tetragonal Sc2 Sn1 Te1 [P4/nmm, no. 129]; r²SCAN; volume per atom 25.7 A^3/atom
trigonal B1 H1 Si1 Sr1 [P3m1, no. 156]; r²SCAN; volume per atom 14.5 A^3/atom
orthorhombic O6 Sn2 Zr1 [Pbcn, no. 60]; r²SCAN; volume per atom 12.1 A^3/atom
Sr3GeSi2O9 [C2/c]; r2SCAN+rVV10; volume per atom 15.1 A^3/atom
rhombohedral Li4 O22 Po1 Ta7 [R$\bar{3}$, no. 148]; r2SCANh; volume per atom 12.2 A^3/atom
orthorhombic Au1 O4 S1 [Pbca, no. 61]; HSE06+D3; volume per atom 14.6 A^3/atom; vs lab value: volume 14.71 Å³/atom (diffraction)
orthorhombic Ba4 Cd1 In1 Pt4 Zn2 [P222, no. 16]; r²SCAN; volume per atom 26.5 A^3/atom
orthorhombic Ni4 Pt2 V1 W2 [Immm, no. 71]; r²SCAN; volume per atom 12.9 A^3/atom
orthorhombic Ag1 F2 [Fmm2, no. 42]; HSE06+D3; volume per atom 14.6 A^3/atom; vs lab value: Ag1 F2 (Pbca): volume 13.80 Å³/atom (diffraction)
trigonal N9 Si3 Ti7 [P3m1, no. 156]; r²SCAN; volume per atom 10.4 A^3/atom
rhombohedral As2 S1 Te2 [R$\bar{3}$m, no. 166]; r2SCAN+rVV10; volume per atom 25.6 A^3/atom
tetragonal Cd8 Mg27 Si1 Te36 [P$\bar{4}$m2, no. 115]; HSEsol; volume per atom 33.3 A^3/atom
rhombohedral ordered SrGa$_{0.5}$Al$_{0.5}$ [R3m, no. 160]; r²SCAN; volume per atom 35.5 A^3/atom
triclinic Ni1 O9 V3 [P$\bar{1}$, no. 2]; r²SCAN; volume per atom 14.2 A^3/atom
InAlS2 [C2/c]; r2SCAN+rVV10; volume per atom 24.5 A^3/atom
Rb3TaSe4 [Pmn21]; r2SCAN+rVV10; volume per atom 36.7 A^3/atom
orthorhombic Ge3 Mn1 Mo1 Nb1 Zr3 [Immm, no. 71]; r²SCAN; volume per atom 17.9 A^3/atom
Cs3MoO5 [Ibam]; r2SCAN+U; volume per atom 23.4 A^3/atom
triclinic Fe8 O28 P7 V1 [P1, no. 1]; r2SCAN+U; volume per atom 11.4 A^3/atom
Mg5Bi2Te2 [I-42d]; r2SCAN+rVV10; volume per atom 32.0 A^3/atom
orthorhombic Al1 Be2 Sb1 Te2 [Imm2, no. 44]; r2SCAN+rVV10; volume per atom 24.6 A^3/atom
monoclinic O32 Rh16 Sr5 [Cm, no. 8]; r²SCAN; volume per atom 14.0 A^3/atom
tetragonal ordered Sc$_{9}$Co$_{4}$Ga$_{2}$Ge$_{0.5}$Si$_{0.5}$ [P4/mmm, no. 123]; r²SCAN; volume per atom 17.8 A^3/atom
BaZn3O4 [Ama2]; r2SCAN+rVV10; volume per atom 14.3 A^3/atom